Calculated properties

* NaBa3VO6 (space group R-3c): PBE+U unit cell dimension a 10.13 Å, lattice constant c 11.91 Å
* rhombohedral TiMg2SiO6 (space group No. 146), +3% uniaxial strain parallel to [0001]: LDA theoretical smallest valence-to-conduction band gap at the same k-point 3.519 eV
* orthorhombic TlBiW2O6 (thallium bismuth tungsten oxide) (space group No. 25): PBEsol E_f -1.50 eV/atom
* iron monoselenide, two-dimensional crystal, both in-plane lattice constants changed by -1.5%: PET-OMat-S (machine-learned potential) (remark: without LO-TO splitting) maximum zone-center phonon frequency (no LO-TO splitting) 330 cm^-1
* monoclinic SnSi5C2Ge4 (space group No. 8), +2.4% strain along the [100] axis, no transverse cell relaxation: SCAN DOS near EF (about ±0.4 eV) 0.047 states/eV per atom, strain energy 5.710 meV per atom, σ_uniaxial (tensile > 0) 4.280 GPa
* MgTe3 (space group P-421m): PBEsol (remark: doubtful) direction-averaged optical dielectric constant 21.06, long-wavelength refractive index n∞ averaged over polarisation directions 4.589
* orthorhombic Ba2BiTaO6 (barium bismuth tantalum oxide) (space group No. 25), ε_biax = +3% in the (100) plane: vdW-DF2 theoretical smallest valence-to-conduction band gap at the same k-point 2.126 eV [measured: Ba2BiTaO6 (R-3): band gap = 3.2 eV (film, 40 nm, optical absorption)]
* orthorhombic Mg6AuSb (magnesium gold antimonide) (space group No. 38): LDA (remark: doubtful) DOS near EF (about ±0.2 eV) 0.331 states/eV per atom
* tetragonal CoIn3 intermetallic (space group No. 136): WC DOS near EF (about ±0.4 eV) 0.496 states/eV per atom
* Bi3SbS6, sheet: LDA E_f -0.38 eV/atom
* elemental bismuth-I, at 3 GPa: PBE lowest optical phonon frequency at Γ (imaginary shown as negative) 64.82 cm^-1
* hexagonal LaIr3Ge2 (lanthanum iridium germanide) (space group No. 191), +3% uniaxial strain parallel to [1-100]: PBEsol unit cell dimension a 5.753 Å, lattice constant c 3.771 Å, crystallographic density Dx 13.46 g cm⁻³, mean nearest-neighbour distance 2.627 Å, shortest bond length from Ir to its first coordination sphere 2.494 Å, maximum distance from Ir to its first-shell neighbors 2.876 Å